First-principles data

Q: What does HSE give for 2H-YCuO2 (-1.5% biaxial strain in the (0001) plane)?
A: The a-axis lattice constant is 3.469 Å, the c lattice constant is 11.51 Å, the ρ is 5.105 g/cm3, the ⟨dNN⟩ is 1.936 Å, the distance from copper to the closest atom in its first coordination shell is 1.827 Å and the longest Cu–X distance (X = first-shell neighbor) is 1.827 Å.
Experiment gives unstrained YCuO2 (P63/mmc) a = 3.522, c = 11.42 Å (powder).

Task: estimate the HSE06+D3 result for C14H20CuF12N2O2 (P2/c) (at 1.5 GPa).
Answer: theoretical band gap 3.77 eV

Q: What does HSE give for CdIrF6 (R-3)?
A: The E_f is -1.90 eV/atom.

Q: What does r²SCAN+D3(BJ) give for C12H12S4 (P2_1/c) (at 2 GPa)?
A: The a-axis lattice constant is 6.039 Å, the unit cell dimension b is 13.34 Å, the c lattice constant is 12.63 Å, the ρ is 1.861 g/cm3, the ⟨dNN⟩ is 1.237 Å and the distance from carbon to the closest atom in its first coordination shell is 1.087 Å.

Task: estimate the PBEsol+U result for InGaCrAlO6 (R3) (spins parallel).
Answer: average volume per atom 10.1 A^3/atom

Task: estimate the GGA-PBEsol result for TiCuNiGa (F-43m) (remark: without LO-TO splitting).
Answer: highest-frequency Γ mode without LO–TO splitting 256 cm-1

Q: What does PET-OMat-S (machine-learned potential) give for ordered Zr0.25Ti0.75Si0.75Ge0.25 (Pm)?
A: The E_f is -0.75 eV/atom.

Q: What does MACE-MPA-0 (machine-learned potential) give for Ta6FeBi2 (P-62m)?
A: The Voigt–Reuss–Hill shear modulus is 54.97 GPa, the Young's modulus E in the Hill approximation is 149.4 GPa, the C11 is 227.9 GPa, the C12 is 149.6 GPa, the C13 is 147.8 GPa and the C33 is 242.5 GPa.

Task: estimate the HSE result for MgSn4S5 (I4/m).
Answer: average volume per atom 23.8 A^3/atom

Q: What does HSE06+D3 give for CSe2 (P4_2/mnm) (at 2 GPa)?
A: The wavenumber of the lowest-lying optical phonon at the Brillouin zone centre (negative if imaginary) is 39.44 cm-1.

Task: estimate the MACE-MPA-0 (machine-learned potential) result for TlAgMnSnCl6 (R3).
Answer: average volume per atom 27.7 A^3/atom

Task: estimate the optB88-vdW result for PtSeO4 (Cmcm) (at 7.5 GPa).
Answer: average volume per atom 11.4 A^3/atom

Q: What does rVV10 give for C18H10Cl2O2S2 (P2_1/c)?
A: The average volume per atom is 11.0 A^3/atom.
Experimentally, C18H10Cl2O2S2 (P21/c) has a volume of 11.04 Å³/atom (130 K, diffraction).

Q: What does DFT-LDA give for IrCu4Ag (P3m1)?
A: The theoretical band gap is 0.00 eV.

Task: estimate the GGA-PBEsol result for SrNi2Sb2 (I4/mmm).
Answer: a-axis lattice constant 4.399 Å, c lattice constant 10.71 Å, ρ 7.191 g/cm3 and ⟨dNN⟩ 2.687 Å

Task: estimate the HSE06+D3(BJ) result for Bi3Se4 (R-3m) (-3% biaxial strain in the (0001) plane).
Answer: theoretical band gap 0.00 eV

Q: What does PET-MAD-S 1.6 (machine-learned potential) give for Ag2CuGeSe2Te2 (P1)?
A: The average volume per atom is 27.2 A^3/atom.

Q: What does PBEsol+DMFT give for ordered Hf0.5Zr0.5Fe2 (F-43m)?
A: The theoretical band gap is 0.00 eV.

Q: What does revTPSS give for HfNb2WC3 (R3m)?
A: The DOS within ~0.2 eV of EF is 0.407 states/eV per atom.

Task: estimate the r²SCAN result for FeIrNi6 (P4/mmm) (remark: doubtful).
Answer: C44 125.3 GPa, orbital moment m_orb of the most strongly magnetic element 0.044 μB, Poisson's ratio from the Hill-averaged bulk and shear moduli 0.317, longitudinal sound velocity vl (polycrystalline) 5.623 km/s, polycrystalline transverse sound velocity 2.909 km/s and Debye temperature derived from elastic moduli 432.0 K

Q: What does WC give for La2Ni3ZnSb4 (P-4m2) (remark: doubtful: it includes the strain energy of another functional's geometry)?
A: The E_f is -0.56 eV/atom.

Task: estimate the LDA (VWN) result for ScPd2Ga4 (R-3m).
Answer: theoretical band gap 0.00 eV

Task: estimate the r²SCAN result for Cd4HgZnTe6 (P3m1).
Answer: bulk elastic modulus 41 GPa

Q: What does vdW-DF2 give for ReFe2Si3 (Cmmm)?
A: The DOS within ~0.2 eV of EF is 0.613 states/eV per atom, the DOS spin polarization near EF is -37.56 % and the highest spin moment of any atom is 1.581 μB.

Q: What does rev-vdW-DF2 give for Ge5Se6 (R-3m)?
A: The E_f is -0.23 eV/atom.

Q: What does mBEEF give for Ta2P3 (C2/m)?
A: The DOS within ~0.2 eV of EF is 0.472 states/eV per atom.

Task: estimate the GGA-PBEsol result for Ca2Fe2Pb2C (C2/m).
Answer: average volume per atom 19.8 A^3/atom

Task: estimate the GGA-PBEsol result for cubic Laves phase ErAl2.
Answer: DOS within ~0.2 eV of EF 2.434 states/eV per atom, DOS spin polarization near EF -75.67 % and highest spin moment of any atom 2.482 μB
As measured, it has an ordered moment of 8.8 μB (for Er, neutron diffraction).

Task: estimate the HSE result for Nb2CoAl3 (R-3m).
Answer: E_f -0.38 eV/atom

Task: estimate the GGA-PBEsol result for B2 RuGa (Pm-3m) (-1.5% biaxial strain in the (001) plane).
Answer: average volume per atom 13.2 A^3/atom
Measurements on unstrained RuGa (Pm-3m) find a volume of 13.64 Å³/atom (diffraction).

Task: estimate the OFR2 result for HfTaSnSe6 (P3m1).
Answer: DOS within ~0.2 eV of EF 0.284 states/eV per atom

Q: What does HSE03 give for NbW2Mo8 (C2/m) (-1.6% biaxial strain in the (010) plane)?
A: The theoretical band gap is 0.00 eV.